compound	space group	system	method	remark	volume [Å³ per atom]	expt.
Ca2LaGaN	P4/mmm	-	PBEsol	-	23.0	-
Ta2W2Nb	C2/m	-	r2SCAN	-	17.0	-
RaAlInTe4	I222	+2.4% uniaxial strain along [100]	r2SCAN+rVV10	-	38.1	-
TiMo3	Immm	-	BEEF-vdW	-	15.8	-
CaZnSn	P6_3mc	-	HSE06	-	23.9	volume 23.86 Å³/atom (diffraction)
LaAuGa3	I4mm	-	mBEEF	-	20.2	-
InAlGa2AsSb3	Pm	-	r2SCAN	-	28.9	-
HfTi2V6Mn3	Immm	(001) in-plane biaxial strain of -2.4%	HISS	-	13.0	-
CaLiYIn	F-43m	-	HSE06	-	27.2	-
AlNbO4	P2/c	-	PET-MAD-S 1.6+D3(BJ) (machine-learned potential)	-	10.0	-
YLi4Ag	F-43m	-	PET-OMat-S (machine-learned potential)	-	18.6	-
MoWIrNi	Fmmm	-	PBEsol	-	13.8	-
Pt3Cu2	R-3m	under 12 GPa pressure	PBEsol	-	13.1	-
Pd3In	Pm-3m	-	vdW-DF2	-	18.2	-
LaAg4In	F-43m	-	HSE06	-	21.4	-
MgAs2S6	C2/m	-	r2SCAN	doubtful: it relaxed to a cell whose proportions differ from the given one's by over 8%	22.7	-
MgVO3	Cmcm	(100) in-plane biaxial strain of +1.6%	PBEsol	-	14.2	unstrained MgVO3 (Cmmm): volume 13.88 Å³/atom (diffraction)
LiZnP	F-43m	-	PBEsol+D3	-	14.9	volume 16.08 Å³/atom (diffraction)
Ru4CoNi5	P2/m	-	HSEsol	doubtful	12.0	-
Ni7Al	I4/mmm	(100) in-plane biaxial strain of -1.5%	HSE06	doubtful	10.9	-
Cd3ZnSTe3	P3m1	-	PET-MAD-S 1.6+D3(BJ) (machine-learned potential)	-	30.3	-
SrPbCu2P2	P-3m1	-	HSE06	-	20.5	-
Sn4TiS4Se6	P3m1	-	rVV10	-	24.9	-
HfTiCu	I4mm	-1.5% uniaxial deformation along [100]	PBEsol	-	16.4	-
SnGe3C2	Cm	-	HSE12s	-	16.2	-
CsGaPH	P3m1	-	LDA	-	21.6	-
Ti2TaC3	Immm	-	PBEsol	-	10.3	-
BaAg2S2	P-3m1	-	PET-OMAD-S (machine-learned potential)	-	22.9	volume 23.97 Å³/atom (diffraction)
B7N6Sb	R3m	-	HSE06	-	7.6	-
Hg2SiGeSe2	Pc	-	r2SCAN	doubtful: it relaxed to a cell whose proportions differ from the given one's by over 8%	26.7	-
TlVBr6	C2/m	-	PBEsol	-	31.7	-
Rb2LiBi	Cmcm	-	SevenNet-0+D3(BJ) (machine-learned potential)	-	40.2	-